With PET-OMat-S (machine-learned potential), we obtain for A15 Nb<sub>3</sub>Pt in Pm-3n, no. 223 (under an applied pressure of 2 GPa) (remark: without LO-TO splitting) a top zone-centre optical mode of 298 cm^-1.
With PBE+D3(BJ), we obtain for orthorhombic ZnSnO<sub>2</sub> in Imma, no. 74 (remark: without LO-TO splitting) a top zone-centre optical mode of 541 cm^-1.
Calculations on H4MgZnO4 in C2/m (-0.75% uniaxial strain along [010]) with PBE+D3(BJ) (remark: without LO-TO splitting) yield a top zone-centre optical mode of 3709 cm^-1.
With GFN1-xTB (tight binding), we obtain for WZ InAs (+2% uniaxial deformation along [1-100], cell otherwise fixed) (remark: without LO-TO splitting) a top zone-centre optical mode of 225 cm^-1. Experimentally, InAs (P63mc) has a highest zone-centre phonon of 217.2 cm⁻¹ (nanostructure, 78 K, Raman scattering).